DFT results

1. MgCu2-type Ni₂Sc: rVV10 volume 13.9 Å³/atom; vs experiment: volume 13.84 Å³/atom (diffraction)
2. BiCdClO₂ (P2₁/m, No. 11): B3LYP (remark: it relaxed far from the starting structure) volume 21.6 Å³/atom; vs experiment: volume 18.65 Å³/atom (293 K, diffraction)
3. monoclinic Ni₃Ta: DFT-PBEsol volume 11.9 Å³/atom; vs experiment: Ni3Ta (Pmmn): volume 12.22 Å³/atom (diffraction)
4. GeK₄P₄S₁₂ (C2/c, No. 15): r2SCANh volume 26.8 Å³/atom; vs experiment: volume 25.91 Å³/atom (293 K, diffraction)
5. B2 AlRh: LAK volume 13.5 Å³/atom
6. β-Ga₂Se₃ (Cc, No. 9): rVV10 volume 25.9 Å³/atom; vs experiment: volume 24.56 Å³/atom (diffraction)
7. aragonite-type CO₃Sr: B3LYP volume 13.5 Å³/atom; vs experiment: volume 12.95 Å³/atom (diffraction)
8. CdCl2-type Cl₂Ni: r2SCAN+D4 volume 19.9 Å³/atom; vs experiment: volume 20.31 Å³/atom (diffraction)